Computed values

PBEsol run on InGaO3 (R32) finished: mean atomic volume = 11 A^3/atom [measured: InGaO3 (P63/mmc): volume 11.42 Å³/atom (diffraction)]
SevenNet-0 (machine-learned potential) run on Mg2Ag2CO (R3m) finished: mean atomic volume = 16 A^3/atom
PBE run on potassium bromide (KBr) (Pm-3m) finished: mean atomic volume = 33 A^3/atom [measured: KBr (Fm-3m): volume 35.94 Å³/atom (diffraction)]
PET-OMat-S (machine-learned potential) run on MoW3O12 (P4mm), biaxial ε∥ = +1.6%, (001) plane finished: mean atomic volume = 15 A^3/atom
r²SCAN run on Sn4InCuAu2 (P2/m), +1.5% strain applied along the [100] axis finished: mean atomic volume = 24 A^3/atom
MACE-MPA-0 (machine-learned potential) run on MgSc2C2 (P-6m2), +0.5% biaxial strain in the (0001) plane finished: mean atomic volume = 15 A^3/atom
EAM (force field) run on Ni3Co3Fe2 (R-3m) finished: mean atomic volume = 11 A^3/atom
LAK run on cubic Laves phase Al2Ca finished: mean atomic volume = 21 A^3/atom [measured: volume 21.49 Å³/atom (diffraction)]
LDA run on rutile tin dioxide (P42/mnm) finished: mean atomic volume = 12 A^3/atom [measured: volume 11.92 Å³/atom (diffraction)]
LAK run on W7Nb (P-4m2), +1.6% uniaxial strain along [100] finished: mean atomic volume = 17 A^3/atom
PBE run on wurtzite GaAs (P63mc) finished: mean atomic volume = 24 A^3/atom [measured: GaAs (F-43m): volume 22.59 Å³/atom (diffraction)]
PET-MAD-S 1.6 (machine-learned potential) run on hafnium titanate (HfTiO4) (P-4m2), pressure: 3 GPa finished: mean atomic volume = 10 A^3/atom
MACE-MPA-0 (machine-learned potential) run on TiZr2HfO8 (I-4) finished: mean atomic volume = 11 A^3/atom
MACE-MPA-0 (machine-learned potential) run on tin carbide (SnC) (P3m1) finished: mean atomic volume = 16 A^3/atom
PBEsol run on SnRh2Ir (I4/mmm), +3.6% strain applied along the [001] axis finished: mean atomic volume = 15 A^3/atom
SevenNet-0 (machine-learned potential) run on Zn2RbBO3H2 (R32) (remark: doubtful: it relaxed to a cell whose proportions differ from the given one's by over 8%) finished: mean atomic volume = 17 A^3/atom